Calculated properties

- IrO2, sheet: DFT (LDA) density of states within about 0.2 eV of the Fermi energy 0.836 states/eV per atom, average in-plane Young's modulus of the sheet 144.2 N/m
- MoTiSe3Te (P21/m): rev-vdW-DF2 shortest bond length from Se to its first coordination sphere 2.517 Å, maximum distance from Se to its first-shell neighbors 2.578 Å
- L12 CdPt3: RPBE+SOC (remark: doubtful) Fermi velocity averaged over the Fermi surface 3.478 10⁵ m/s
- Fe4YLa3O12 (Im-3m, no. 229): DFT-PBEsol E_form -2.4 eV per atom
- AlGaP2 (P3m1, no. 156): DFT (LDA) volume per atom 20 A^3/atom
- NbNaSe2 (P63/mmc, no. 194): DFT-PBEsol volume per atom 20 A^3/atom; vs measured: volume = 20.10 Å³/atom (diffraction)
- AlSc2N3 (C2/m, no. 12): DFT-PBEsol average nearest-neighbor distance at the 6-coordinate Al site 2.143 Å
- Gd2Cs3Cl6Br3 (R-3c, no. 167): PBE+U a-axis lattice constant 13.63 Å, unit cell dimension c 19.36 Å
- Pb3S2Se (P-3m1, no. 164), uniaxial strain ε = -0.75% along [0001]: DFT-PBEsol average Poisson strain 0.264 %
- FeMn2Sc3O9 (P-1, no. 2): PBE+U maximum atom-resolved spin moment 4.290 Bohr magnetons
- PtNiPdFe (P4/mmm, no. 123): WC magnetic moment per atom 1.1 Bohr magnetons per atom
- EuGe2Si4C8 (Imm2, no. 44): PBE+U a-axis lattice constant 7.037 Å, b 10.13 Å, unit cell dimension c 5.461 Å
- Zn3HgCdS5 (R3m, no. 160), -0.8% isotropic strain within the (0001) plane: WC calculated band-gap energy 0.8 eV
- Ga6Al2N7P (Cm): DFT-PBE average distance from the Ga site to the atoms in its nearest-neighbour shell 2.020 Å
- HfZnSi2O7 (C2, no. 5): hybrid DFT (HSE06) calculated smallest valence-to-conduction band gap at the same k-point 6.064 eV
- ScAl3O6 (R3): hybrid DFT (HSE06) calculated band-gap energy 7.2 eV
- calcite-type NaNO3, +1% [11-20] uniaxial strain, lateral dimensions fixed: DFT (r2SCAN) average nearest-neighbor distance 1.481 Å, shortest bond length from Na to its first coordination sphere 2.368 Å, maximum distance from Na to its first-shell neighbors 2.382 Å
- BaFCl (P4/nmm, no. 129): HSE06@PBE calculated smallest valence-to-conduction band gap at the same k-point 6.782 eV
- WVZrC2 (R3m, no. 160), +1.2% isotropic strain within the (0001) plane: DFT-PBEsol a-axis lattice constant 3.129 Å, unit cell dimension c 21.55 Å, density 9.542 g/cm³, average nearest-neighbor distance 2.132 Å, shortest bond length from Zr to its first coordination sphere 2.226 Å, maximum distance from Zr to its first-shell neighbors 2.226 Å
- GaScN2 (P4/mmm, no. 123): PET-OMat-S (machine-learned potential) E_form -0.9 eV per atom
- AlCuIr (F-43m, no. 216): PET-OMat-S (machine-learned potential) (remark: without LO-TO splitting) maximum zone-center phonon frequency (no LO-TO splitting) 270 cm-1
- AlGa2Y2N5 (I-4m2, no. 119): DFT-PBE calculated band-gap energy 0.8 eV
- CuO, 2D slab: DFT-PBEsol WF 5.3 eV
- tetragonal TiPbO3 (P4mm, no. 99), uniaxial strain ε = +2.4% along [100]: DFT-PBE softest optical mode frequency at q = 0 (negative if unstable) 93.49 cm-1, mean electronic dielectric constant ε∞ 6.194, orientationally averaged refractive index in the long-wavelength limit 2.489; vs measured: unstrained TiPbO3 (P4mm): electronic permittivity = 6.25, refractive index = 2.668 (ceramic, at 633 nm)
- NiO (R-3m), +2.4% uniaxial strain along [0001], other dimensions held: DFT (LDA) maximum atom-resolved spin moment 1.177 Bohr magnetons; vs measured: unstrained NiO (rhombohedral, R-3m): ordered moment = 2 μB (for Ni, neutron diffraction)
- Rb2MnS2 (Ibam): PBE0 (remark: not the ground state) calculated band-gap energy 3.5 eV
- ZrTaNb4N6 (P3m1), +1.5% biaxial strain in the (0001) plane: PET-MAD-S 1.6 (machine-learned potential) strain-induced change in total energy 9.151 meV atom⁻¹, average of the two in-plane principal stresses (tension taken as positive) 8.868 GPa
- Ti4S4Te3Se, 2D slab: DFT-PBE (remark: doubtful) WF 4.8 eV
- SrHg2Si2 (I4/mmm): PBE+D3(BJ) (remark: doubtful: it includes the strain energy of another functional's geometry) E_form -0.2 eV per atom
- ferroelectric TaLiO3, +2.4% isotropic strain within the (11-20) plane: DFT-PBEsol electron band mass 0.79 m_e
- Pb4As2S5Te2 (R-3m): r2SCAN+rVV10 E_form -0.4 eV per atom
- Li3P (P6/mmm, no. 191): DFT-PBE softest optical mode frequency at q = 0 (negative if unstable) 53.16 cm-1, mean electronic dielectric constant ε∞ 5.147, orientationally averaged refractive index in the long-wavelength limit 2.269